First-principles data

Compound; Symmetry; Functional; Result; lab value
Y-Cu-Ga-Al compound Y2Cu3Ga4Al; P-4m2; r2SCAN; "reflectivity (450 nm) 48 %; reflectivity (550 nm) 52 %; reflectivity (633 nm) 50 %; reflectivity (650 nm) 49 %"; -
Na3B5O8S; P2_1/c; r2SCAN shifted to the HSE06 gap; "n (λ = 589 nm, E at 37° to a) 1.62; nb(589 nm) 1.66; refractive index n for 589 nm light polarised at 33° to the c axis 1.68"; -
BaGeTeO6; P-31c; r2SCAN; "barium 5p occupation number per atom 5.9; barium 5p band centre (filled states only, valence band top at zero) -9.59 eV; germanium 4s occupation number per atom 0.6; germanium 4s band centre (filled states only, valence band top at zero) -6.93 eV; germanium 4p occupation number per atom 0.9; germanium 4p band centre (filled states only, valence band top at zero) -3.87 eV"; -
Cr-Mn-Pt compound CrMnPt2; Pmmm; r2SCAN; max. atomic-sphere spin moment ms 3.94 μB; -
Nb-Ru compound Nb8Ru; I4/mmm; r2SCAN; "CIELAB lightness L* 84; a* value -1; CIELAB b* 3; chroma C* 4"; -
Tm-Rh-In compound Tm4RhIn; F-43m; r2SCAN; "principal component of the electric field gradient at the rhodium site 10.7 ×10²¹ V/m²; EFG asymmetry parameter η at the Rh site 0.00; principal component of the electric field gradient at the indium site 11.2 ×10²¹ V/m²; EFG asymmetry parameter η at the In site 0.00; magnitude of the In quadrupole coupling constant 208 MHz; highest-frequency In NQR line 34.7 MHz"; -
Rb2PtSe2O6; C2/m; r2SCAN+rVV10; electron effective mass 2.00 m₀; -
Zr-Ru-Ir-Ga compound ZrRuIrGa; F-43m; r2SCAN; "G-modulus 106 GPa; Young's modulus E 275 GPa; ν 0.29; density 12.2 g/cm³; K 222 GPa; elastic anisotropy index Aᵁ 0.00"; -
CsHgInF6; Imma; r2SCAN; "average net Bader charge per Cs atom 0.95 e; average net Bader charge per Hg atom 1.34 e; average net Bader charge per In atom 2.20 e; average net Bader charge per F atom -0.75 e"; -
Hf-Ir-Sn compound Hf6IrSn; R-3; r2SCAN; "average volume of hafnium atoms by Bader partitioning 18.2 Å^3; average volume of iridium atoms by Bader partitioning 29.8 Å^3; average volume of tin atoms by Bader partitioning 28.0 Å^3"; -
Pb2B2S5; P4_12_12; r2SCAN; atomic volume 20.5 Å³/atom; volume 19.92 Å³/atom (diffraction)
MnV5(PO4)6; P1; r2SCAN+U; site-projected magnetic moment of Mn 4.06 μB; -
francium titanium vanadium fluoride (FrTiVF6); Imma; r2SCAN+U; "energy above the hull (EAH) 0.0 meV/atom; density 4.81 g/cm³; ΔEf with SOC -3.363 eV per atom"; -
lithium plutonium titanium selenide (Li3PuTi2Se6); C2/m; r2SCAN; barycentre of the filled part of the Se 4p band referenced to the Fermi energy -3.32 eV; -
ordered Cs1.5Na0.5BeF4; P-3m1; r2SCAN+SOC; "spin-orbit-induced spin splitting in the valence band 0.00 meV; spin-splitting parameter α of the valence band 0.00 eV Å; CB spin splitting 0.00 meV; conduction-band spin-splitting coefficient α 0.00 eV Å"; -
barium tin phosphide (Ba4SnP4); P4_2/nmc; HSE06; calculated E_gap 1.06 eV; -